First-principles data

Q: What does HSE06 give for Ti₂Pt intermetallic (I4/mmm)?
A: The density of electronic states g(E) within roughly 0.4 eV on either side of the Fermi level is 0.443 states/eV per atom.

When MoO3 (Pnma) is measured, the volume is 12.69 Å³/atom (diffraction).
Task: estimate the GGA-PBEsol result for molybdenum oxide (MoO₃) (P6₃).
Answer: volume per atom 12.1 Å³ per atom

Task: estimate the GGA-PBEsol result for MoMnCoGa intermetallic (F4̄3m).
Answer: net spin moment 0.23 μ_B/atom

Q: What does PET-OMat-S (machine-learned potential) give for gold gallium telluride (Au₃GaTe₄) (I4̄2m)?
A: The volume per atom is 30.9 Å³ per atom.

Q: What does HSE06+D3 give for a two-dimensional crystal of LaFI₂ (parallel-stacked bilayer, I on top of La)?
A: The conduction band minimum below the vacuum level is 3.36 eV.

Task: estimate the r²SCAN result for ordered Na₀.₅Li₀.₅ScS₂ (P3m1) ((3,3) superlattice) (remark: doubtful: the result may have an error that comes from the set-up or the analysis).
Answer: electron band mass 1.00 mₑ

Q: What does HISS give for magnesium scandium oxide (MgSc₂O) (R3̄m)?
A: The density of electronic states g(E) within roughly 0.4 eV on either side of the Fermi level is 0.452 states/eV per atom.

Experiment gives NbTe2 (phase not stated) a band gap of 0 eV (metallic, no gap).
Task: estimate the HSE06+D3(BJ) result for 1T-NbTe₂.
Answer: calculated VBM–CBM gap 0.00 eV

Q: What does r²SCAN give for ZrCuGa intermetallic (P6₃/mmc)?
A: The density of electronic states g(E) within roughly 0.4 eV on either side of the Fermi level is 0.657 states/eV per atom.

Q: What does GGA-PBEsol give for iron cobalt aluminum silicide (Fe₂Co₂Al₃Si) (P4mm) ((2,2) superlattice)?
A: The density of electronic states g(E) within roughly 0.4 eV on either side of the Fermi level is 0.653 states/eV per atom, the spin polarization near the Fermi level is -17.22 %, the highest spin magnetic moment among all atomic sites is 0.420 μ_B, the magnetocrystalline anisotropy energy (MAE, easy axis positive) is -0.006 meV/atom, the magnetocrystalline anisotropy energy per unit volume (positive values favor an easy axis) is -0.084 MJ/m³ and the mL (most magnetic element) is 0.011 μ_B.

Task: estimate the TM result for TaNb₂SiGe (Cmmm) ((2,2) superlattice) (remark: doubtful: it includes the strain energy of another functional's geometry).
Answer: ΔHf -0.68 eV per atom

Task: estimate the GGA-PBEsol result for PtGaSi (P4/nmm).
Answer: volume per atom 16.6 Å³ per atom